Simulation summary

| crystal | symmetry | case | measured | method | mean atomic volume [Å3/atom] |
|---|---|---|---|---|---|
| TiP-type ZrAs | P63/mmc | +2.4% biaxial strain in the (0001) plane | unstrained ZrAs (P63/mmc): volume 20.16 Å³/atom (diffraction) | r2SCAN | 21.1 |
| rhombohedral NaP₃ | R3̄m, No. 166 | - | - | WC | 30.8 |